Calculated properties

the (10-11) BaCa2Mg2Sn2 surface in R-3m, no. 166 (4.3 Å thick layer) was studied in HISS, where its calculated bandgap equals 0.0 eV.
Ba8Cu5AuZn2 in Fmm2 was studied in r2SCAN (remark: doubtful: it relaxed to a cell whose proportions differ from the given one's by over 8%), where its calculated bandgap equals 0.0 eV.
Bi4Te4SO in P2/m was studied in SCAN+rVV10, where its calculated bandgap equals 0.3 eV.
the (010) Zr2TiN surface in Immm, no. 71 (4.1 Å thick layer) was studied in vdW-DF-C09, where its calculated bandgap equals 0.0 eV.
Within r2SCAN, the (010) Pt6Ge3Si surface in Amm2, no. 38 (3.5 Å thick layer) is found to have a calculated bandgap of 0.2 eV.
Within HSE06, Ca2Nb4IrPt3 in Amm2, no. 38 (remark: doubtful: it relaxed to a cell whose proportions differ from the given one's by over 8%) is found to have a calculated bandgap of 0.0 eV.
Within HSE06, the (100) surface of MgLaZn2In in I-4m2 (6.6 Å film) is found to have a calculated bandgap of 0.0 eV.
Within HSE03, a sheet of CoCrS2Br2 in P21/m (1 layer) is found to have a calculated bandgap of 1.6 eV.
TaW2Mo in P4mm, no. 99 was studied in HSE06, where its calculated bandgap equals 0.0 eV.
the (010) Pt3Cu2In surface in Cmmm, no. 65 (12.1 Å thick layer) was studied in HSE06, where its calculated bandgap equals 0.0 eV.
the (110) Hf3Mn2Fe surface in P4/mmm, no. 123 (8.8 Å thick layer) was studied in HSE06, where its calculated bandgap equals 0.0 eV.
Within HSEsol+SOC, CuSn4 in P4/nbm, no. 125 is found to have a calculated bandgap of 0.0 eV.
the (110) Pt3CuAl2 surface in P4/mmm, no. 123 (4.0 Å thick layer) was studied in HSE06, where its calculated bandgap equals 0.0 eV.
Within r2SCAN, TiMoN2 in P-3m1 is found to have a calculated bandgap of 0.0 eV.
the (110) CoPtNi2Al4 surface in P4mm, no. 99 (10.2 Å thick layer) was studied in HSE06, where its calculated bandgap equals 0.0 eV.
Ti6SnGePt in P-6, no. 174 was studied in LDA, where its calculated bandgap equals 0.0 eV.
Ca3Mg5C16 in Fmmm was studied in r2SCAN0, where its calculated bandgap equals 4.2 eV.
Within HISS+SOC, the (010) surface of Pb2Sn2HgS5 in Cm (8.3 Å film) is found to have a calculated bandgap of 1.9 eV.
In3GaTeSe3 in Pm, no. 6 was studied in HSE06+D3, where its calculated bandgap equals 1.0 eV.
the (11-20) CsScS2 surface in R3m, no. 160 (5.7 Å thick layer) was studied in PBEsol, where its calculated bandgap equals 1.5 eV.
Within PBEsol+DMFT, the (11-20) MnFeCoNi surface in P3m1, no. 156 (3.7 Å thick layer) is found to have a calculated bandgap of 0.0 eV.
CuPS in Pnma, no. 62 was studied in PBEsol+D3, where its calculated bandgap equals 0.0 eV.
Experimentally, MgO (Fm-3m) has a band gap of 7.6 eV. Within r2SCAN, periclase (MgO) is found to have a calculated bandgap of 5.7 eV.
Within PBEsol, BaPdO3 in P63mc, no. 186 is found to have a calculated bandgap of 1.6 eV.
Within HSE06, the (11-20) ZnWN2 surface in P63/mmc, no. 194 (5.8 Å thick layer) is found to have a calculated bandgap of 0.6 eV.
The (110) surface of PtCu2Al in F-43m (4.2 Å film) was studied in PBEsol, where its calculated bandgap equals 0.0 eV.
Within HSE06, the (100) Pd7Cu5 surface in C2/m, no. 12 (10.8 Å thick layer) is found to have a calculated bandgap of 0.0 eV.
In experiments on bulk EuAgSeF (P4/nmm), the band gap is 2.11 eV (powder, diffuse reflectance spectroscopy). The (101) surface of EuAgSeF in P4/nmm (11.1 Å film) was studied in HSE06 (remark: doubtful), where its calculated bandgap equals 1.1 eV.
A (010) slab of YPt2In (roughly 9 angstroms thick, using the ordered phase's crystallographic axes, outermost indium atoms replaced by gallium) was studied in HSE06, where its calculated bandgap equals 0.0 eV.
Ca4ZnCdSi2 in P4/mmm, no. 123 was studied in HSE03, where its calculated bandgap equals 0.0 eV.
Experimentally, HfNi2Al (Fm-3m) has a band gap of 0 eV (a metal, no gap). L21 HfNi2Al was studied in HSE12s+SOC, where its calculated bandgap equals 0.0 eV.
the (010) Mg5Rh6Bi surface in Cmmm, no. 65 (13.2 Å thick layer) was studied in N12, where its calculated bandgap equals 0.0 eV.